DFT results

GGA-PBEsol run on V1 Zn3 in #69 finished: V/N = 13.7 Å^3/atom [experiment: V1 Zn3 (Pm-3m): volume = 14.24 Å³/atom (diffraction)]
GGA-PBEsol run on Ag1 Ba2 O6 P1 in #87 (remark: without LO-TO splitting) finished: ω_max(Γ) = 753 cm-1
r²SCAN run on Ge1 O8 Pb1 Si2 in #71 finished: V/N = 9.6 Å^3/atom
HISS run on Al1 Hf4 in #87 finished: DOS within ~0.2 eV of E_F = 0.842 states/eV per atom, VRH shear modulus G = 56.37 GPa, VRH Young's modulus = 144.2 GPa, single-crystal elastic constant C11 = 157.7 GPa, single-crystal elastic constant C12 = 83.50 GPa, single-crystal elastic constant C13 = 85.18 GPa